aluminum gallium phosphide (AlGa2P3) (space group Cmc21) by GGA-PBE -> theoretical Eg 1.62 eV
BiSb3Te6 (space group Cm) by GGA-PBEsol (remark: doubtful: the gap is so narrow that the bands may be crossed or inverted) -> theoretical Eg 0.08 eV [expt.: BiSb3Te6 (alloy, R-3m): band gap = 0.17 eV (FTIR absorption edge)]
2H-WTe2 (space group P63/mmc), isolated sheet, 1 monolayer by HSE06@PBE -> theoretical Eg 1.51 eV [expt.: WTe2 (Pmn21): band gap = 0.07 eV (nanostructure, 1 layer, micro-focus laser ARPES at 30-40 K)]
VCoNiSi6 (space group I4mm) by r2SCAN meta-GGA -> theoretical Eg 0.00 eV
CdAg intermetallic (space group P-6m2), (11-20) slab, 6.0 Å thin film by PBE+D3 -> theoretical Eg 0.00 eV [expt.: bulk CdAg (Pm-3m): band gap = 0 eV (metallic, no gap)]
ordered Ta0.5Nb0.5Bi (010) (space group Imm2), 7.8 Å thin film by DFT-LDA -> theoretical Eg 0.00 eV
In3P2Sb (11-20) (space group P3m1), 8.6 Å thin film by HSE06 hybrid DFT -> theoretical Eg 1.68 eV
ordered InP0.5As0.5 (space group Pmn21) by HSE06@PBE -> theoretical Eg 0.83 eV